double perovskite Sr2CrOsO6 (R-3): theory against experiment

Curie temperature: calculated: r2SCAN meta-GGA 546 K | lab: 725 K (roughly, by SQUID magnetometry, on a polycrystal)
Net moment: calculated: r2SCAN+rVV10 0 μB/atom; r2SCAN+U 0 μB/atom; r2SCAN meta-GGA 0 μB/atom; HSE06 hybrid DFT 0 μB/atom; PBE+U 0 μB/atom | lab: 0.022 μB (saturation moment per atom, polycrystal, 4.5 K, vibrating-sample magnetometry up to 35 T)